Computed values

formula & symmetry & system & functional & remark & result & observed \\
\hline
SnMoS4 & P-6m2 & - & vdW-DF-C09 & doubtful: the cell is unstable against strain in DFT & shear modulus (Hill average) 25.76 GPa; Young's modulus (Hill average) 67.06 GPa; elastic constant C11 185.8 GPa; elastic constant C12 61.22 GPa; elastic constant C13 13.37 GPa; elastic constant C33 58.50 GPa & - \\
B6N5As & Cm & at 12 GPa & GFN1-xTB (tight binding) & - & volume 6.9 Å³ per atom & - \\
ordered Hf0.25Ti0.75O2 & C2/m & +0.75% shear strain between [100] and [010] & GW (G0W0 from PBE) & doubtful: differences from other cells or methods may come from unequal k-meshes, smearings or other settings & calculated smallest direct gap 3.343 eV & - \\
fcc Ag & - & - & r2SCAN & - & density of states within about 0.2 eV of the Fermi level 0.258 states/eV per atom; mean Fermi velocity 14.70 10⁵ m/s & - \\
ordered GaSe0.5S0.5 & - & nanosheet & HSE06 & doubtful & electron affinity 3.75 eV & - \\
MgLaLuO4 & I4mm & at 6 GPa & PBEsol & - & mean electron effective mass 0.52 electron masses & - \\
Zr2HfCN2 & I4/mmm & - & PBEsol & - & volume 12.0 Å³ per atom & - \\
SnBi2Te4 & - & nanosheet & PBE & - & lowest optical phonon at the zone centre (negative if imaginary) 26.85 cm⁻¹ & - \\
FeAl & Pm-3m & -1% uniaxial strain along [001] & MACE-MPA-0 (machine-learned potential) & - & energy relative to the unstrained cell 0.483 meV/atom; uniaxial stress, positive in tension -1.392 GPa & - \\
tyrrellite (CuCo2Se4) & - & - & HSE03 & - & calculated band gap 0.00 eV & - \\
MgY2GeS6 & P-6m2 & at 2 GPa & PBE & - & density of states within about 0.2 eV of the Fermi level 0.390 states/eV per atom & - \\
ScGaO3 & Cm & - & HSEsol & - & calculated band gap 4.43 eV & - \\
HfScB2 & Pmc21 & on the lattice of HfTiB2 & PBEsol & - & mean distance to the nearest neighbour 2.115 Å; mean distance from the Sc site to its 6 nearest neighbours 2.432 Å & - \\
MnS2 & Pnnm & +4.5% biaxial strain in the (001) plane & PBE & - & longest distance from S to its first shell of neighbours 2.548 Å; strain normal to the (001) plane -1.473 % & - \\
Bi3AsSe6 & - & sheet, +4.8% uniaxial strain along a shortest lattice vector, other dimensions held & PBE & - & energy relative to the unstrained cell 12.56 meV/atom; uniaxial stress, positive in tension 2.891 N/m & - \\
ordered Ba0.5Sr0.5TiO3 & P4mm & +2.4% uniaxial strain along [100] & PBE & - & lowest optical phonon at the zone centre (negative if imaginary) -221.3 cm⁻¹ & - \\
ordered Hf0.4Zr0.2Ti0.4N & Imm2 & +3% biaxial strain in the (001) plane, other dimensions held & vdW-DF-cx & - & density of states within about 0.2 eV of the Fermi level 0.391 states/eV per atom; energy relative to the unstrained cell 36.98 meV/atom; mean in-plane stress, positive in tension 16.80 GPa & - \\
NiPd3 & Pm-3m & - & rev-vdW-DF2 & - & elastic constant C12 161.3 GPa; elastic constant C44 85.54 GPa; largest spin moment on one atom 0.770 μB; Poisson's ratio (Hill average) 0.352; longitudinal speed of sound in a polycrystal 4.881 km/s; transverse speed of sound in a polycrystal 2.333 km/s & - \\
BiSbTe3 & - & sheet & PBE+D3(BJ) & - & calculated band gap 0.82 eV & - \\
HfOs & Pm-3m & - & PBE & - & volume 17.2 Å³ per atom & volume = 16.99 Å³/atom (diffraction) \\
Mo & Im-3m & - & PBE & - & bulk modulus 258 GPa & bulk modulus = 273 GPa (bcc, powder, 300 K, synchrotron XRD in diamond anvil cell) \\
FeCo5 & Cm & +3.6% shear strain between [001] and [010] & MACE-MPA-0 (machine-learned potential) & - & energy relative to the unstrained cell 2.757 meV/atom; shear stress 2.238 GPa & - \\
In2AsN & P-4m2 & -3% biaxial strain in the (001) plane & r2SCAN & - & density of states within about 0.2 eV of the Fermi level 0.158 states/eV per atom; mean Fermi velocity 3.284 10⁵ m/s; energy relative to the unstrained cell 12.73 meV/atom; mean in-plane stress, positive in tension -3.080 GPa & - \\
VMoN2 & P-6m2 & on the lattice of NbMoN2 & PBEsol & - & density of states within about 0.2 eV of the Fermi level 0.472 states/eV per atom; mean Fermi velocity 3.222 10⁵ m/s & - \\